According to PET-OMat-S (machine-learned potential), Ca6As3BrCl2 (space group P31m) has a volume of 31.1 Å³ per atom.

According to PBE, the tungsten vanadium silicide WVSi4 (space group P-1) has a volume of 13.4 Å³ per atom.

According to PBE, Mg4Zn4Te5Se3 (space group Pm) has a volume of 29.4 Å³ per atom.

According to PBE+D4, Bi2Te2Se (space group R-3m) has a volume of 31.7 Å³ per atom.

According to PBEsol, Pt4NiPd3Si8 (space group Pm) has a volume of 14.4 Å³ per atom.

At the non-SCC DFTB (tight binding) level, stishovite (SiO2) shows a volume of 7.5 Å³ per atom. Measurements on it find a volume of 7.77 Å³/atom (diffraction).

At the SevenNet-l3i5 (machine-learned potential) level, L12 Ni3Fe shows a volume of 11.1 Å³ per atom. Experiment gives it a volume of 11.14 Å³/atom (diffraction).

At the PBE level, the Y-Hg compound YHg (space group Pm-3m) shows a volume of 25.9 Å³ per atom. In the lab, YHg (Pm-3m) shows a volume of 24.92 Å³/atom (diffraction).

At the PBEsol level, marcasite-type NiSb2 shows a volume of 20.6 Å³ per atom. In experiments on it, the volume is 20.95 Å³/atom (diffraction).

According to SevenNet-l3i5 (machine-learned potential), the tantalum niobium oxide TaNbO5 (space group C2/m) has a volume of 14.3 Å³ per atom.

At the SevenNet-l3i5 (machine-learned potential) level, BaPbSn2O6 (space group P4/mmm) shows a volume of 14.4 Å³ per atom.

At the LDA level, the Ru-Al compound Ru2Al3 (space group I4/mmm) shows a volume of 13.2 Å³ per atom.

At the PBEsol level, the Cu-Rh compound Cu3Rh (space group Pm-3m) shows a volume of 12.0 Å³ per atom.

According to PET-MAD-S 1.6 (machine-learned potential), ordered Ba0.25Sr0.75 (space group Fm-3m) has a volume of 57.5 Å³ per atom.

At the r2SCAN level, Cr6Cu2CN (space group Fm-3m) shows a volume of 10.8 Å³ per atom.

According to PBEsol, PdNiSi2 (space group P21) has a volume of 12.6 Å³ per atom.